Simulation summary

Calculations on Na4HgP2 (space group #166) with PBE0 yield a calculated band gap Eg of 2.25 eV. With HSE, we obtain for Ag2CuAsSe4 (space group #82) a calculated band gap Eg of 0.62 eV. Calculations on Pt2AuZn (space group #25) (at the lattice parameters of Pt2CuZn) with HSE12 yield a calculated band gap Eg of 0.00 eV. Calculations on ScCd3AlO6 (space group #160) (under 16 GPa) with optB88-vdW yield a calculated band gap Eg of 0.75 eV. With LDA, we obtain for In2TeS4 (space group #12) (biaxial ε∥ = -1.5%, (001) plane) a calculated band gap Eg of 0.70 eV. Calculations on SrPbSn2O6 (space group #146) (+1.6% strain along the [0001] axis, no transverse cell relaxation) with r²SCAN yield a calculated band gap Eg of 2.99 eV. Calculations on AgGaGe5 (space group #123) with HSE yield a calculated band gap Eg of 0.00 eV. Calculations on SrTaP2O8 (space group #12) (at the lattice parameters of SrVP2O8) with HSE yield a calculated band gap Eg of 0.00 eV. Experiment gives unstrained ZrS3 (P21/m) an optical gap of 2.0 eV (rounded literature value). Calculations on ZrS3 (space group #11) (biaxial ε∥ = -3.6%, (001) plane) with B1WC yield a calculated band gap Eg of 1.46 eV. With HSE06+D3(BJ), we obtain for TeS2 (space group #164) (biaxial ε∥ = -1.5%, (0001) plane) a calculated band gap Eg of 0.89 eV. Calculations on InGa2AlAs4 (space group #25) (biaxial ε∥ = +0.8%, (100) plane) with M08-HX yield a calculated band gap Eg of 3.64 eV. With evGW@r2SCAN, we obtain for Ca6Se3O2 (space group #12) (biaxial ε∥ = -0.5%, (001) plane) a calculated band gap Eg of 1.61 eV. As measured, ZnSe (F-43m) has a band gap of 2.8 eV (cubic). With HSE, we obtain for cubic ZnSe a calculated band gap Eg of 2.43 eV. Calculations on La2Cu2GeGa (space group P-6m2) with HSEsol yield a calculated band gap Eg of 0.00 eV. Calculations on ZrPt2S2Se4 (space group #156) with r2SCAN+D3(BJ) yield a calculated band gap Eg of 0.28 eV. Calculations on MgZr6Al (space group #123) with r²SCAN yield a calculated band gap Eg of 0.00 eV.